Simulation summary

## hexagonal Mo2SbP [P-6m2]
DFT (PBEsol) results
theoretical band gap: 0.00 eV

## tetragonal CdZnS2 [P-4m2], (001)-plane biaxial strain: +1.2%
HSE06@PBE results
theoretical band gap: 2.53 eV

## tetragonal AlBAs2 [P-4m2]
HSE06@PBE results
theoretical band gap: 1.31 eV

## ZnTe [F-43m], -0.5% biaxial strain in the (001) plane
WC results
theoretical band gap: 1.21 eV
expt.: unstrained ZnTe (F-43m): band gap 2.26 eV (298 K)

## tetragonal HfTiH4 [P4/mmm]
DFT-LDA results
theoretical band gap: 0.00 eV

## B2 ruthenium aluminide [Pm-3m], (001)-plane biaxial strain: -2%
DFT (r2SCAN) results
theoretical band gap: 0.00 eV
expt.: unstrained RuAl (Pm-3m): band gap 0 eV (metallic, no gap)

## CaZn2As2 [P-3m1], at 6 GPa
GW (G0W0 from PBE) results
theoretical band gap: 1.19 eV

## Al2NP [R3m], -2.4% biaxial strain in the (0001) plane
r2SCAN+rVV10 results
theoretical band gap: 0.00 eV

## hexagonal YGa2 [P6/mmm], (11-20)-plane biaxial strain: -1.5%
DFT (PBEsol) results
theoretical band gap: 0.00 eV
expt.: unstrained YGa2 (C32, P6/mmm): band gap 0 eV (a metal, no gap)

## B19 WIr, under biaxial strain of +1.5% in the (001) plane, other dimensions fixed
DFT (r2SCAN) results
theoretical band gap: 0.00 eV

## hexagonal Nb2SiAs [P6_3/mmc]
DFT (PBE) results
theoretical band gap: 0.00 eV

## zinc blende cadmium telluride
GW (G0W0 from PBE) results
theoretical band gap: 1.43 eV
expt.: band gap 1.44 eV

## tetragonal beryllium sulfate (BeSO4) [I-4], (001)-plane biaxial strain: -2.4%
GLLB-SC results
theoretical band gap: 11.31 eV

## beta-cesium chloride
DFT (PBEsol) results
theoretical band gap: 4.88 eV
expt.: CsCl (Pm-3m): band gap 8.3 eV

## cubic lithium iodide (LiI) [Fm-3m]
DFT-LDA results
theoretical band gap: 4.28 eV
expt.: optical gap 5.94 eV (lowest exciton peak)

## tetragonal HgZn2SSe2 [I-4m2]
LAK results
theoretical band gap: 1.25 eV

## tetragonal SrCaS2 [P4/mmm]
HSE06@PBE results
theoretical band gap: 3.50 eV

## B3 aluminum phosphide, at p = 3 GPa
DFT (r2SCAN) results
theoretical band gap: 1.84 eV
expt.: AlP (cubic, F-43m) at ambient pressure: band gap 2.42 eV

## zinc blende ZnSe
HSE06@PBE results
theoretical band gap: 2.39 eV
expt.: band gap 2.58 eV (298 K)

## orthorhombic ScGa2AlN4 [Cmmm]
r2SCAN+rVV10 results
theoretical band gap: 0.87 eV

## cubic niobium dihydride (NbH2) [Fm-3m], fixed VH2 cell
DFT (r2SCAN) results
theoretical band gap: 0.00 eV

## zincite (zinc oxide)
HSE06@PBE results
theoretical band gap: 2.57 eV
expt.: band gap 3.44 eV (wurtzite, low temperature)

## hexagonal KSnAs [P6_3mc]
HSE06@PBE results
theoretical band gap: 0.84 eV
expt.: band gap 0.65 eV (powder, diffuse reflectance)

## Ga2PAs [P3m1]
WC results
theoretical band gap: 0.80 eV
expt.: Ga2PAs (alloy, F-43m): band gap 2.0 eV (300 K)

## ZrAl2 [P6/mmm]
DFT (PBE) results
theoretical band gap: 0.00 eV
expt.: ZrAl2 (P63/mmc): band gap 0 eV (a metal, no gap)

## zinc-blende GaP [F-43m]
LDA (VWN) results
theoretical band gap: 1.43 eV
expt.: band gap 2.25 eV (zincblende, indirect)

## ScY2GaN4 [R-3m], on the lattice of ScIn2GaN4
AM05 results
theoretical band gap: 0.36 eV

## kotulskite (palladium monotelluride) [P6_3/mmc]
hybrid DFT (HSE06) results
theoretical band gap: 0.00 eV
expt.: band gap 0 eV (NiAs type, a metal, no gap)

## low quartz (silica), +3.6% strain along [0001], no Poisson relaxation
HSE06@PBE results
theoretical band gap: 7.56 eV
expt.: unstrained SiO2 (quartz, P3121): band gap 9.0 eV (approximate)

## CdMgS2 [P3m1]
PBE0@PBE results
theoretical band gap: 3.70 eV

## tetragonal RhPt [P4/mmm]
rev-vdW-DF2 results
theoretical band gap: 0.00 eV

## calcium carbide-I [I4/mmm], at p = 5 GPa
DFT (r2SCAN) results
theoretical band gap: 1.36 eV